Within rVV10, cupric fluoride in Pbca, orthorhombic (-1% uniaxial strain along [100]) is found to have a largest atomic spin magnetic moment of 0.642 Bohr magnetons, an E_strain of 0.278 meV/atom and a uniaxial stress σ (positive in tension) of -0.666 GPa. In the lab, CuF2 (P21/c) shows an ordered moment of 0.75 μB (for Cu, at 1.9 K, by neutron diffraction, on a powder).
octalithium plumbate in R-3, rhombohedral (-1% biaxial strain in the (11-20) plane) was studied in DFT (PBEsol) (remark: doubtful), where its harmonic average of the effective mass of holes over crystal directions equals 1.487 mₑ.
ZnMgO2 in P3m1, trigonal was studied in DFT (PBEsol), where its compression modulus equals 131 GPa.
Hf2SrCaO6 in P4/mmm, tetragonal (at 10 GPa) was studied in HSE06@PBE, where its calculated minimum vertical band gap equals 5.922 eV.
Within DFT (PBEsol), Sc2Y3BN6 in Cm, monoclinic is found to have an E_f of -1.5 eV/atom.
Within MACE-MPA-0 (machine-learned potential), VMoC2 in P-3m1, trigonal is found to have an E_f of -0.2 eV/atom.
Within SevenNet-0 (machine-learned potential), AlLiZn in P4mm, tetragonal is found to have an E_f of 0.0 eV/atom.
Within PBEsol+U, SnBi2NiO6 in R3, rhombohedral is found to have a magnetization M of 0.2 μB per atom.
ferroelectric LN in R3c, rhombohedral (-1.5% biaxial strain in the (0001) plane) was studied in RPBE (remark: doubtful), where its electron effective mass equals 1.23 mₑ.
LiBiO3 in R-3c (on the lattice of LiNbO3) was studied in HSE06@PBE, where its calculated Eg equals 2.5 eV. In the lab, unstrained LiBiO3 (Pccn) shows an optical gap of 1.63 eV (diffuse reflectance).
cubic perovskite SrNbO3 in Pm-3m was studied in LDA (VWN) (remark: doubtful), where its density of electronic states g(E) within roughly 0.2 eV on either side of the Fermi level equals 0.236 states/eV per atom.
Within rigid-ion Morse (force field), ZrGeSi2O8 in P3, trigonal (remark: without LO-TO splitting) is found to have a highest optical phonon frequency at Γ of 1077 cm⁻¹.
Within DFT (PBE), Sn2AuPd5 in Amm2, orthorhombic (remark: doubtful: it includes the strain energy of another functional's geometry) is found to have an E_f of -0.4 eV/atom.
Within hybrid DFT (HSE06), TiZrMn2O6 in R3, rhombohedral (+2.4% biaxial strain in the (0001) plane) (remark: not the ground state) is found to have a calculated Eg of 2.4 eV.
ZnSc2O4 in Fd-3m was studied in SevenNet-0 (machine-learned potential), where its polycrystalline longitudinal sound velocity equals 7.313 km s⁻¹, its polycrystalline transverse sound velocity equals 3.823 km s⁻¹ and its θD^el equals 552.0 K.
CuScSTe in Pmm2, orthorhombic (-3% uniaxial strain along [001]) was studied in hybrid DFT (HSE06) (remark: doubtful: the gap is so narrow that the bands may be crossed or inverted), where its calculated Eg equals 0.1 eV.
Fe2CdSr3O6 in C2/m, monoclinic was studied in PET-OMat-S (machine-learned potential), where its volume per atom equals 15 Å³ per atom.
NiTaH in Amm2, orthorhombic was studied in PW91, where its density of electronic states g(E) within roughly 0.2 eV on either side of the Fermi level equals 0.674 states/eV per atom and its ⟨vF⟩ equals 4.343 10⁵ m/s.
barium calcium tungsten oxide in I4/m, tetragonal was studied in DFT (PBEsol) (remark: doubtful), where its harmonic average of the effective mass of holes over crystal directions equals 7.191 mₑ.
Within PET-OMat-S (machine-learned potential), K2HfMoO6 in P4/mmm is found to have a compression modulus of 146 GPa.
GaB2N2P in P3m1, trigonal (at 15 GPa) was studied in DFT (PBE), where its calculated Eg equals 0.4 eV.
Pb2TiSnO6 in Pmm2 (+2.4% biaxial strain in the (001) plane, other dimensions held) was studied in DFT (PBEsol), where its mean distance to the closest neighbouring atom equals 2.062 Å, its minimum first-shell distance around O equals 1.752 Å and its maximum distance from O to its first-shell neighbors equals 2.134 Å.
Within DFT (PBE), Mn2Ta3C in P4_132, cubic is found to have an E_f of -0.2 eV/atom.
Mn4SiGe3 in R3, rhombohedral (+3% biaxial strain in the (11-20) plane, other dimensions held) was studied in DFT (PBE), where its magnetization M equals 1.0 μB per atom.
Within DFT (PBEsol), MoWN2 in P6_3/mmc, hexagonal (-1.5% uniaxial strain along [0001]) is found to have a unit-cell edge length a of 2.843 Å, a cell length c of 11.26 Å, a ρ of 12.97 g cm⁻³, a mean distance to the closest neighbouring atom of 2.152 Å, a minimum first-shell distance around W of 2.183 Å and a maximum distance from W to its first-shell neighbors of 2.183 Å.
TiZrHfN3 in I4mm, tetragonal was studied in MACE-MPA-0 (machine-learned potential) (remark: without LO-TO splitting), where its highest optical phonon frequency at Γ equals 556 cm⁻¹.
Y2GeSiO7 in Cm, monoclinic (-0.75% uniaxial strain along [001]) was studied in HSE06@PBE, where its calculated Eg equals 6.2 eV.
Within PBE+rVV10L, diphosphorus pentaselenide in Fdd2, orthorhombic is found to have a harmonic average of the effective mass of holes over crystal directions of 0.845 mₑ.
Hf2SrSnO6 in P4/mmm, tetragonal was studied in DFT (PBEsol), where its E_f equals -3.0 eV/atom.
Within HSE06@PBE, CdK4P2 in R-3m, rhombohedral (+1% uniaxial strain along [0001]) is found to have a calculated minimum vertical band gap of 1.738 eV.
beta-YDS (+0.5% uniaxial strain along [010]) was studied in PBE0@PBE, where its calculated Eg equals 7.3 eV.
HgCdS2 in P-4m2, tetragonal (+2.25% shear strain between [110] and [001]) was studied in DFT (PBEsol) (remark: without LO-TO splitting), where its highest optical phonon frequency at Γ equals 279 cm⁻¹.